DFT results

With TPSS, we obtain for tetragonal Mg3Sn2O5 in I4/mmm, #139 a direction-averaged hole mass m_h (harmonic mean) of 0.868 m₀. With HSEsol, we obtain for diamond cubic Si in Fd-3m a calculated band gap of 1.13 eV. Experimentally, it has a band gap of 1.1 eV (diamond cubic). With PBE+U, we obtain for orthorhombic SrEuAu2 in Pnma, #62 a cell volume per atom of 29.6 A^3/atom. Calculations on orthorhombic PtPdSi2 in Pmn2_1, #31 (-1.5% strain applied along the [010] axis) with r2SCAN meta-GGA yield a cell volume per atom of 14.9 A^3/atom. With DFT (PBEsol), we obtain for tetragonal KMnAs in P4/nmm, #129 a maximum local spin moment of 3.500 μB. Experimentally, KMnAs (P4/nmm) has an ordered moment of 4.03 μB (for Mn, at 14 K, by neutron diffraction). Calculations on Fe3Pd5 in Pm with DFT (PBEsol) yield a cell volume per atom of 13.6 A^3/atom. With MACE-MPA-0 (machine-learned potential), we obtain for MgCuO2 in P3m1 an incompressibility of 124 GPa. Calculations on HfSi2N4 in Cc with DFT (PBE) yield a cell volume per atom of 10.9 A^3/atom.